Formula, Symmetry, Case, Functional, Remark, Maximum zone-center phonon frequency (no LO-TO splitting) [cm-1], lab value
Li2 Si1 Te3, No. 44, -, DFT-HSE06, without LO-TO splitting, 405, -
Ru, -, -, DFT-r2SCAN, doubtful; without LO-TO splitting, 263, -
Bi1 Cs1 Ge1 I6, No. 149, -, DFT-r2SCAN, without LO-TO splitting, 146, -
cubic perovskite BaZrO₃, -, ε_biax = -2% in the (110) plane, DFT-r2SCAN, without LO-TO splitting, 558, "unstrained BaZrO3 (cubic perovskite, Pm-3m): highest zone-centre phonon 520 cm⁻¹ (ceramic, IR spectroscopy)"